Simulation summary

compound & space group & functional & remark & result & experiment \\
\hline
Mn$_2$Ta Laves phase & - & B3LYP & - & local spin moment on Ta 0.06 Bohr magnetons; local spin moment on Mn 3.62 Bohr magnetons & - \\
chalcopyrite AgAlSe2 & I-42d & r2SCANh & - & calculated energy gap 2.4 eV & band gap 2.55 eV (chalcopyrite) \\
KZn4(BO3)3 & No. 13 & r2SCAN0 & - & V/N 13 Å³/atom & volume 12.70 Å³/atom (diffraction) \\
cubic boron arsenide & F-43m, No. 216 & AM05 & - & polycrystalline shear modulus G 130 GPa; E$_{iso}$ 298 GPa; polycrystalline Poisson's ratio ν 0.143; elastic tensor component C$_{11}$ 278 GPa; elastic tensor component C$_{12}$ 69.7 GPa; elastic tensor component C$_{13}$ 69.7 GPa & shear modulus 128 GPa (zinc blende, single crystal, from measured elastic constants), Young's modulus 388 GPa (cubic, single crystal), Poisson's ratio 0.22 (cubic), C11 285 GPa (cubic, single crystal, 298 K), C12 79.5 GPa (zinc blende, single crystal, from C11 and literature bulk modulus) \\
PdAg$_2$O$_2$ & Immm, No. 71 & r2SCAN+D3 & - & lattice parameter a 2.991 angstrom; lattice constant b 4.545 angstrom; unit-cell edge length c 9.825 angstrom & a = 3.008 Å (X-ray powder diffraction, on the paper's own axes) \\
antifluorite magnesium stannide & Fm-3m, No. 225 & AM05 & - & polycrystalline shear modulus G 29.6 GPa; E$_{iso}$ 72.1 GPa; polycrystalline Poisson's ratio ν 0.220; elastic tensor component C$_{11}$ 76.4 GPa; elastic tensor component C$_{12}$ 26.3 GPa; elastic tensor component C$_{13}$ 26.3 GPa & shear modulus 34.2 GPa (single crystal, isotropic average of measured single-crystal elastic constants), C11 82.4 GPa (sound velocities), C12 20.8 GPa (sound velocities) \\
ZnLi$_2$Ge & F-43m, No. 216 & HSEsol & - & calculated minimum direct band gap 1.38 eV & - \\
Ba2CoWO6 & Fm-3m & DFT-r2SCAN & - & cohesive energy (E$_c$) 6.00 eV/atom & - \\
tetragonal Na3PS4 & P-421c & PBEsol, harmonic, on the crystal relaxed again in that & - & highest Γ-point phonon frequency including LO-TO splitting 551 cm-1 & - \\
FeSi-type osmium monosilicide & P2$_1$3, No. 198 & DFT-HSE06 & - & calculated energy gap 1.1 eV & band gap 0.34 eV (direct) \\
mullite-type PbAlO$_4$B & - & RPBE & - & V/N 13 Å³/atom & volume 11.33 Å³/atom (diffraction) \\
A15 V$_3$Ge & Pm-3n, No. 223 & revPBE & - & V/N 14 Å³/atom & volume 13.65 Å³/atom (diffraction) \\
α-dysprosium(III) sulfide & - & SCAN & - & formation energy -2.4 eV/atom & - \\
B1 silver(I) bromide & - & revPBE & - & polycrystalline shear modulus G 6.69 GPa; E$_{iso}$ 18.7 GPa; polycrystalline Poisson's ratio ν 0.398; elastic tensor component C$_{11}$ 37.8 GPa; elastic tensor component C$_{12}$ 26.7 GPa; elastic tensor component C$_{13}$ 26.7 GPa & shear modulus 8.78 GPa (rock salt, single crystal, 300 K, Hill average of measured single-crystal constants, ultrasonic pulse), Young's modulus 24.7 GPa, Poisson's ratio 0.401 (treated as isotropic solid), C11 56.3 GPa (rock-salt, single crystal, 300 K), C12 33 GPa (rock-salt, single crystal, 300 K) \\
barium manganese arsenide & I4/mmm, No. 139 & MS2 & in its own antiferromagnetic order & net magnetic moment μ 0.0 Bohr magnetons per atom & - \\
1T-titanium(IV) sulfide & - & RPBE & it relaxed far from the starting structure & lattice parameter a 3.458 angstrom; unit-cell edge length c 7.702 angstrom & a = 3.408, c = 5.699 Å (hexagonal layered, powder) \\